Compound; Space group; Case; experimental value; Method; Remark; Highest Γ-point phonon frequency [cm-1]
InAsS4; I-4; -; -; PBEsol; without LO-TO splitting; 399
Ga5AlN2As4; P3m1; -; -; PET-MAD-S 1.6 (machine-learned potential); without LO-TO splitting; 634
Ta2MoO8 (tantalum molybdenum oxide); Cmm2; -; -; PET-MAD-S 1.6 (machine-learned potential); without LO-TO splitting; 900
Zr2HgAl intermetallic; P4/mmm; -; -; SevenNet-l3i5 (machine-learned potential); without LO-TO splitting; 316
Ta3Co2Cu3 intermetallic; P-62m; -; -; MACE-MPA-0 (machine-learned potential); without LO-TO splitting; 231
RbAgHgTe2; I-4m2; -; -; PBEsol; without LO-TO splitting; 119
gamma titanium aluminide; -; uniaxial [110] strain of +0.75%; -; r2SCAN; without LO-TO splitting; 316
RbFeF6 (rubidium iron fluoride); R-3m; -; -; PBEsol; without LO-TO splitting; 676
zinc metasilicate; Ibam; uniaxial [001] strain of -2%; -; PBEsol; without LO-TO splitting; 1133
Mg2CdSn2S5 (magnesium cadmium tin sulfide); R3m; -; -; SevenNet-0 (machine-learned potential); without LO-TO splitting; 315
Hf3ScP4 (hafnium scandium phosphide); P3m1; -; -; PET-OMAD-S (machine-learned potential); without LO-TO splitting; 384
CrAl12 intermetallic; Im-3; -; -; PBEsol; without LO-TO splitting; 368
InLaSeTe; R3m; -; -; PET-OMat-S (machine-learned potential); without LO-TO splitting; 138
Rb2SCl4; I4/mmm; -; -; AM05; without LO-TO splitting; 271
PdAu6Sn; I4/mmm; -; -; PET-OMat-S (machine-learned potential); without LO-TO splitting; 131
Fe2Ba3GeO9; P-3m1; -; -; PBEsol; without LO-TO splitting; 633
La2PtNi3; R-3m; -; -; HISS; without LO-TO splitting; 220
21H-silicon carbide; -; (0001) plane strained biaxially by +3%; unstrained SiC (3-layer polytype, F-43m): highest zone-centre phonon 795 cm⁻¹ (Raman); PBEsol; without LO-TO splitting; 922
dolomite MgCaC2O6; R-3; uniaxial [11-20] strain of +0.8%; unstrained MgCaC2O6 (R-3): highest zone-centre phonon 1441 cm⁻¹ (295 K, Raman); PBEsol; without LO-TO splitting; 1437
AgNi3Cu2 intermetallic; P-3m1; -; -; PBEsol; without LO-TO splitting; 283
BaPt2As (barium platinum arsenide); I-42d; -; -; PET-OMat-S (machine-learned potential); without LO-TO splitting; 305
Al5Ga3N7As; P3m1; -; -; PET-MAD-S 1.6 (machine-learned potential); without LO-TO splitting; 831
Mn5Co3Ni6 intermetallic; Cm; -; -; PET-OMat-S (machine-learned potential); without LO-TO splitting; 288
Ba2AuNiSb2 (barium gold nickel antimonide); P-6m2; -; -; HSE06; without LO-TO splitting; 169
MnAu3Mg intermetallic; P21/m; -; -; PBEsol; without LO-TO splitting; 261
SnHg2SiAs4; I-42m; -; -; PET-MAD-S 1.6 (machine-learned potential); without LO-TO splitting; 368
YSc2InC; P4/mmm; -; -; HSE06; without LO-TO splitting; 466
InAsS2; R-3m; -; -; PBEsol; without LO-TO splitting; 323
CdGa2AsPO7; R3; -; -; SevenNet-0+D3(BJ) (machine-learned potential); without LO-TO splitting; 890
BaAu2O2 (barium gold oxide); I41/amd; -; -; MACE-MPA-0 (machine-learned potential); without LO-TO splitting; 498
Pd7Cu intermetallic; Fm-3m; -; -; EAM (force field); without LO-TO splitting; 224
C15H10O2; P-1; at 0.5 GPa; -; PET-OMat-S+D3(BJ) (machine-learned potential); without LO-TO splitting; 3170